{"compound": "ordered In0.8Al0.2As", "space_group": "No. 8", "system": "under biaxial strain of -1.5% in the (100) plane", "method": "HSE", "lattice constant a [Å]": 14.11, "lattice constant b [Å]": 4.189, "lattice constant c [Å]": 10.26, "density [g/cm³]": 5.362, "mean distance to the nearest neighbour [Å]": 2.549, "shortest distance from In to its first shell of neighbours [Å]": 2.608}
{"compound": "InTe2", "space_group": "Cmcm", "method": "rVV10", "lattice constant a [Å]": 4.437, "lattice constant b [Å]": 13.73, "lattice constant c [Å]": 6.314, "density [g/cm³]": 6.387, "mean distance to the nearest neighbour [Å]": 3.052, "shortest distance from In to another atom [Å]": 3.035}
{"compound": "La2NBi", "space_group": "P4/nmm", "method": "GGA-PBEsol", "lattice constant a [Å]": 4.771, "lattice constant c [Å]": 9.416, "density [g/cm³]": 7.760, "mean distance to the nearest neighbour [Å]": 2.601, "observed": "a = 4.806, c = 9.483 Å"}
{"compound": "SrAuIn", "space_group": "Pnma", "system": "+1.5% biaxial strain in the (001) plane", "method": "r²SCAN", "lattice constant a [Å]": 7.842, "lattice constant b [Å]": 4.883, "lattice constant c [Å]": 8.330, "density [g/cm³]": 8.317, "mean distance to the nearest neighbour [Å]": 2.981, "shortest distance from Sr to its first shell of neighbours [Å]": 3.232}
{"compound": "Ruddlesden–Popper Sr4Cr3O10", "system": "under biaxial strain of -0.8% in the (001) plane", "method": "r²SCAN", "remark": "not the ground state", "lattice constant a [Å]": 3.806, "lattice constant c [Å]": 27.98, "density [g/cm³]": 5.460, "mean distance to the nearest neighbour [Å]": 2.071, "shortest distance from O to its first shell of neighbours [Å]": 1.903, "longest distance from O to its first shell of neighbours [Å]": 1.990}
{"compound": "YNi4B", "space_group": "P6/mmm", "method": "r²SCAN", "lattice constant a [Å]": 4.950, "lattice constant c [Å]": 6.880, "density [g/cm³]": 7.607, "mean distance to the nearest neighbour [Å]": 2.236, "shortest distance from B to its first shell of neighbours [Å]": 2.023, "longest distance from B to its first shell of neighbours [Å]": 2.023}
{"compound": "Hg1 S2 Sn1", "space_group": "No. 156", "method": "r²SCAN", "lattice constant a [Å]": 3.654, "lattice constant c [Å]": 9.684, "density [g/cm³]": 5.685, "mean distance to the nearest neighbour [Å]": 2.843}
{"compound": "C6H9FO4", "space_group": "No. 19", "method": "r²SCAN+D3(BJ)", "lattice constant a [Å]": 7.302, "lattice constant b [Å]": 8.167, "density [g/cm³]": 1.585, "mean distance to the nearest neighbour [Å]": 1.126, "shortest distance from H to its first shell of neighbours [Å]": 0.980, "longest distance from H to its first shell of neighbours [Å]": 1.095, "observed": "a = 7.357, b = 8.286, c = 11.789 Å (150 K, diffraction, on the paper's own axes)"}
{"compound": "Ba1 Gd2 Se3", "space_group": "No. 12", "system": "under biaxial strain of +0.8% in the (100) plane", "method": "GGA-PBEsol", "lattice constant a [Å]": 7.214, "lattice constant b [Å]": 4.218, "lattice constant c [Å]": 10.68, "density [g/cm³]": 7.036, "mean distance to the nearest neighbour [Å]": 2.956, "shortest distance from Ba to its first shell of neighbours [Å]": 3.201}
{"compound": "MgLuPd4In2", "space_group": "R-3m", "system": "+1.5% uniaxial strain along [0001]", "method": "r²SCAN", "lattice constant a [Å]": 4.628, "lattice constant c [Å]": 22.95, "density [g/cm³]": 10.00, "mean distance to the nearest neighbour [Å]": 2.805, "shortest distance from Pd to its first shell of neighbours [Å]": 2.792, "longest distance from Pd to its first shell of neighbours [Å]": 3.377}
{"compound": "OsO4 (osmium(VIII) oxide)", "space_group": "No. 15", "system": "external pressure of 1.5 GPa", "method": "HSE06+D3", "lattice constant a [Å]": 9.215, "lattice constant b [Å]": 4.407, "lattice constant c [Å]": 8.461, "density [g/cm³]": 5.498, "mean distance to the nearest neighbour [Å]": 1.700, "mean distance from the Os site to its 4 nearest neighbours [Å]": 1.700, "observed": "OsO4 (monoclinic, C2/c) at ambient pressure: density 5.1 g/cm³ (calculated from X-ray cell, X-ray diffraction)"}
{"compound": "Ru1 Ta15", "space_group": "No. 221", "method": "r²SCAN", "lattice constant a [Å]": 6.575, "density [g/cm³]": 16.45, "mean distance to the nearest neighbour [Å]": 2.824}
{"compound": "RhAgCu5Al", "space_group": "Pmm2", "method": "r²SCAN", "lattice constant a [Å]": 4.261, "lattice constant b [Å]": 5.414, "lattice constant c [Å]": 4.449, "density [g/cm³]": 8.987, "mean distance to the nearest neighbour [Å]": 2.548, "shortest distance from Ag to its first shell of neighbours [Å]": 2.604}
{"compound": "B4 Co1 Ni7", "space_group": "No. 38", "method": "GGA-PBEsol", "lattice constant a [Å]": 6.952, "lattice constant b [Å]": 4.199, "lattice constant c [Å]": 6.962, "density [g/cm³]": 8.383, "mean distance to the nearest neighbour [Å]": 2.083}
{"compound": "Bi1 Co2 Mg1 O6", "space_group": "No. 146", "system": "external pressure of 4 GPa", "method": "r²SCAN", "lattice constant a [Å]": 5.156, "lattice constant c [Å]": 12.85, "density [g/cm³]": 7.531, "mean distance to the nearest neighbour [Å]": 1.939, "shortest distance from Bi to its first shell of neighbours [Å]": 2.188, "longest distance from Bi to its first shell of neighbours [Å]": 2.326}
{"compound": "Au1 Cu1 V10", "space_group": "No. 12", "method": "r²SCAN", "lattice constant a [Å]": 8.711, "lattice constant b [Å]": 6.063, "lattice constant c [Å]": 6.468, "density [g/cm³]": 7.946, "mean distance to the nearest neighbour [Å]": 2.487, "β of the conventional cell [°]": 109.6}